{"compound": "LiMgCrF6", "space_group": "P321", "method": "PBE+U", "V/N [A^3/atom]": 11}
{"compound": "MgSnO3", "space_group": "R32", "method": "rigid-ion Morse (force field)", "V/N [A^3/atom]": 11}
{"compound": "CdBr2", "system": "2D sheet, on the lattice of CdCl2", "method": "LDA", "hole effective mass m_h* harmonically averaged over directions [m_e]": 0.615}
{"compound": "InGaAl2O6", "space_group": "Cm", "system": "+2.25% shear strain between [001] and [010]", "method": "r²SCAN", "remark": "doubtful", "hole effective mass m_h* harmonically averaged over directions [m_e]": 3.242}
{"compound": "ZnTe", "space_group": "F-43m", "expt.": "volume 28.22 Å³/atom (diffraction)", "method": "SevenNet-0 (machine-learned potential)", "V/N [A^3/atom]": 30}
{"compound": "Be2Zn3Se2Te3", "space_group": "R3m", "method": "GGA-PBE", "remark": "doubtful", "ε_∞ (isotropic average)": 7.827, "mean long-wavelength refractive index": 2.798}
{"compound": "Sn3S4Se2", "space_group": "P-3m1", "system": "+0.75% biaxial strain in the (0001) plane", "method": "B3LYP", "computed E_gap [eV]": 1.9}
{"compound": "BiSbSe3", "system": "2D sheet, +1% biaxial strain in its plane", "method": "HSEsol", "computed E_g^dir [eV]": 1.201}